According to hybrid DFT (HSE06), K₂HN₃C₃O₃ (Cmcm, no. 63) has a lattice constant a of 13.17 Å, a unit-cell edge length b of 6.627 Å and a unit cell dimension c of 7.046 Å. Experimentally, K2HN3C3O3 (Cmcm) has a = 13.062, b = 6.62, c = 6.817 Å (150 K, diffraction, on the paper's own axes).

At the DFT (r2SCAN) level, Ti substituting for Sb in CuSbF6 (Fm-3m) (1 in 4) shows a lattice constant a of 7.988 Å, a mean distance between the dopant and its 6 nearest neighbours of 1.900 Å and a volumetric strain based on volume per atom of -2.867 %.

At the DFT (PBEsol) level, tellurium-site iodine in Cr₅Te₄Se₄ (C2/m, no. 12) (sublattice concentration 1/8) shows a lattice constant a of 12.01 Å, a unit-cell edge length b of 7.501 Å, a unit cell dimension c of 8.254 Å, a mean distance between the dopant and its 4 nearest neighbours of 2.785 Å and a volumetric strain based on volume per atom of 1.587 %.

At the DFT (r2SCAN) level, silicon-site antimony in monoclinic Cu₂SiS₃ (with 16.7% antimony) shows a lattice constant a of 6.337 Å, a unit-cell edge length b of 11.10 Å, a unit cell dimension c of 6.504 Å, a mean distance between the dopant and its 4 nearest neighbours of 2.564 Å and a volumetric strain based on volume per atom of 3.119 %.

At the DFT (r2SCAN) level, sulfur-site selenium (site 2 of 6) in Cd₂HgS₃ (Cm, no. 8) (sublattice concentration 1/18) shows a lattice constant a of 15.42 Å, a unit-cell edge length b of 4.186 Å, a unit cell dimension c of 9.944 Å, a mean distance between the dopant and its 4 nearest neighbours of 2.640 Å and a volumetric strain based on volume per atom of 0.729 %.

According to DFT (r2SCAN), boron-site nitrogen in YRh₄B₄ (P4₂/nmc, no. 137) (sublattice concentration 1/16) has a lattice constant a of 5.339 Å, a unit cell dimension c of 7.392 Å, an average distance from the dopant site to its nearest neighbor of 1.397 Å and a volumetric strain based on volume per atom of 0.817 %.

At the DFT (r2SCAN) level, phosphorus-site selenium in chalcopyrite ZnGeP₂ (I4̄2d, no. 122) (sublattice concentration 1/16) shows a lattice constant a of 5.464 Å, a unit cell dimension c of 10.82 Å, a mean distance between the dopant and its 4 nearest neighbours of 2.514 Å and a volumetric strain based on volume per atom of 1.454 %.

According to DFT (r2SCAN), Ta₁₇VN₁₈ (R3m, no. 160) has a lattice constant a of 8.784 Å and a unit cell dimension c of 17.23 Å.

According to DFT (r2SCAN), Pb substituting for Pd in delta-Pd2Al3 (P-3m1) (3.57% Pb) has a lattice constant a of 4.235 Å, a unit cell dimension c of 5.190 Å, a mean distance between the dopant and its 11 nearest neighbours of 2.896 Å and a volumetric strain based on volume per atom of 1.420 %.

At the DFT (r2SCAN) level, indium-site lead in InAl₂C (P6₃/mmc, no. 194) (sublattice concentration 1/8) shows a lattice constant a of 3.142 Å, a unit cell dimension c of 13.90 Å, a mean distance between the dopant and its 12 nearest neighbours of 3.110 Å and a volumetric strain based on volume per atom of 0.562 %.

At the hybrid DFT (HSE06) level, chlorine-site tellurium in K₂OsO₂Cl₄ (I4/mmm, no. 139) (sublattice concentration 1/16) shows a lattice constant a of 7.178 Å, a unit cell dimension c of 9.189 Å, an average distance from the dopant site to its nearest neighbor of 2.556 Å and a volumetric strain based on volume per atom of 5.146 %.

At the DFT (r2SCAN) level, Zr substituting for Y in La2YSnN (P2/m) (1 in 6) shows a lattice constant a of 4.737 Å, a unit-cell edge length b of 5.147 Å, a unit cell dimension c of 5.146 Å, a mean distance between the dopant and its 2 nearest neighbours of 2.241 Å and a volumetric strain based on volume per atom of -0.534 %.

At the DFT (r2SCAN) level, rhodium-site ruthenium in MgRh₂Pt (P4/mmm, no. 123) (sublattice concentration 1/16) shows a lattice constant a of 3.857 Å, a unit cell dimension c of 3.903 Å, a mean distance between the dopant and its 12 nearest neighbours of 2.735 Å and a volumetric strain based on volume per atom of 0.017 %.

According to DFT (r2SCAN), indium-site zinc in Mg₂InGa (P4/mmm, no. 123) (with 8.33% zinc) (remark: doubtful: the k-mesh, or the interpolation on it, may be too coarse) has a lattice constant a of 3.136 Å, a unit cell dimension c of 8.321 Å, a mean distance between the dopant and its 12 nearest neighbours of 3.103 Å and a volumetric strain based on volume per atom of -0.891 %.

According to DFT (r2SCAN), selenium-site phosphorus (6-fold site) in Nb₃Se₄ (P6₃/m, no. 176) (sublattice concentration 1/24) has a lattice constant a of 10.06 Å, a unit cell dimension c of 3.481 Å, a mean distance between the dopant and its 6 nearest neighbours of 2.616 Å and a volumetric strain based on volume per atom of -0.996 %.

At the DFT (r2SCAN) level, oxygen-site fluorine (next to 2 Ge) in Ba₂CuGe₂O₇ (P4̄2₁m, no. 113) (sublattice concentration 1/28) shows a lattice constant a of 8.527 Å, a unit cell dimension c of 5.448 Å, a mean distance between the dopant and its 2 nearest neighbours of 1.976 Å and a volumetric strain based on volume per atom of 0.836 %.

At the DFT (r2SCAN) level, Rb₅NaO₂Te (P4/mmm, no. 123) shows a lattice constant a of 5.566 Å and a unit cell dimension c of 10.37 Å.

According to DFT (r2SCAN), Se substituting for S (site 1 of 3) in AgCu2PS4 (Pmn21) (1 in 16) has a lattice constant a of 7.656 Å, a unit-cell edge length b of 6.310 Å, a unit cell dimension c of 6.185 Å, a mean distance between the dopant and its 4 nearest neighbours of 2.419 Å and a volumetric strain based on volume per atom of 1.132 %.

At the DFT (r2SCAN) level, sylvanite AuAgTe₄ shows a lattice constant a of 9.006 Å, a unit-cell edge length b of 4.605 Å, a unit cell dimension c of 10.24 Å and a β (conventional cell) of 123.9 °. Experiment gives it b = 4.478 Å (X-ray structure refinement, on the paper's own axes).

At the DFT (r2SCAN) level, Li substituting for Pd in L12 Pd3Sn (Pm-3m) (1 in 24) shows a lattice constant a of 3.998 Å, a mean distance between the dopant and its 12 nearest neighbours of 2.810 Å and a volumetric strain based on volume per atom of -0.337 %.

At the DFT (r2SCAN) level, NaGeP (R3m, no. 160) shows a lattice constant a of 3.637 Å and a unit cell dimension c of 17.01 Å.

According to DFT (PBEsol), rutile RuO₂ has a lattice constant a of 4.466 Å and a unit cell dimension c of 3.092 Å. When it is measured, a = 4.51, c = 3.11 Å (tetragonal).

At the DFT (r2SCAN) level, Y₃Cu₂Ga₇ (R3̄m, no. 166) shows a lattice constant a of 5.422 Å and a unit cell dimension c of 25.04 Å.

According to DFT (r2SCAN), AgNiTe₂ (R3̄m, no. 166) has a lattice constant a of 3.811 Å and a unit cell dimension c of 20.69 Å.